At the PET-OMat-S (machine-learned potential) level, antiperovskite Ba$_3$SnO in #221 shows an average volume per atom of 33.7 Å³ per atom. Experimentally, it has a volume of 32.34 Å³/atom (diffraction).
At the hybrid DFT (HSE06) level, Pd$_5$Ge in #12 shows an average volume per atom of 14.9 Å³ per atom.
According to DFT (PBEsol), In4N2PAs in I-4 (+3% biaxial strain in the (001) plane) has an average volume per atom of 20.7 Å³ per atom.
According to r2SCAN+rVV10, boron monoselenide in #164 has an average volume per atom of 16.5 Å³ per atom.
At the MACE-MPA-0 (machine-learned potential) level, Ti$_2$Ir in #139 shows an average volume per atom of 15.3 Å³ per atom.
According to HSE12, Ni$_2$Au in #139 (remark: doubtful: it relaxed to a cell whose proportions differ from the given one's by over 8%) has an average volume per atom of 13.7 Å³ per atom.
At the DFT-LDA level, Nb$_2$Pd$_2$LiAg in #38 shows an average volume per atom of 15.3 Å³ per atom.
According to DFT (PBEsol), Ca4TiN4 in P-1 has an average volume per atom of 15.3 Å³ per atom. When Ca4TiN4 (P-1) is measured, the volume is 15.77 Å³/atom (diffraction).
According to DFT (r2SCAN), SrCu$_2$Ge$_2$ in #139 has an average volume per atom of 18.4 Å³ per atom.
At the DFT (r2SCAN) level, CdSnGe2As4 in I-4 shows an average volume per atom of 26.7 Å³ per atom.
At the N12 level, CdSnPAs in I212121 shows an average volume per atom of 26.3 Å³ per atom.
According to DFT (r2SCAN), BaAu$_2$Bi$_2$ in #11 has an average volume per atom of 28.9 Å³ per atom.
According to hybrid DFT (HSE06), K$_2$NaI$_2$Br in #71 has an average volume per atom of 39.4 Å³ per atom.
At the DFT-LDA level, bismuth selenochloride in #156 shows an average volume per atom of 27.8 Å³ per atom.
According to DFT (r2SCAN), calcium metagermanate in #63 has an average volume per atom of 10.4 Å³ per atom. In the lab, CaGeO3 (Pnma) shows a volume of 10.32 Å³/atom (diffraction).
According to PET-OMAD-S (machine-learned potential), TaSi in #198 has an average volume per atom of 15.6 Å³ per atom.
At the r2SCAN-L level, Fe$_4$TiSi$_3$ in #123 shows an average volume per atom of 10.8 Å³ per atom.
According to r2SCAN+SOC, Lu3C2 in P-3m1 has an average volume per atom of 18.9 Å³ per atom.
At the DFT-LDA level, LiSnAs in #166 ((10$\bar{1}$0) plane strained biaxially by -1%) shows an average volume per atom of 20.8 Å³ per atom.
According to SevenNet-l3i5 (machine-learned potential), SnSi$_3$ in #160 ((0001) plane strained biaxially by +0.8%) has an average volume per atom of 24.2 Å³ per atom.
According to r2SCAN+D3(BJ)-ATM, Sr$_3$Al$_2$MoO$_9$ in #164 has an average volume per atom of 11.2 Å³ per atom.
At the hybrid DFT (HSE06) level, Ca$_2$AlIn$_3$O$_8$ in #6 shows an average volume per atom of 13.0 Å³ per atom.
At the r2SCAN+rVV10 level, BaSrSn$_2$N$_4$ in #82 ([110] axis strained uniaxially by +1%) shows an average volume per atom of 17.5 Å³ per atom.
At the DFT (r2SCAN) level, KZrSbO$_5$ in #15 shows an average volume per atom of 15.8 Å³ per atom.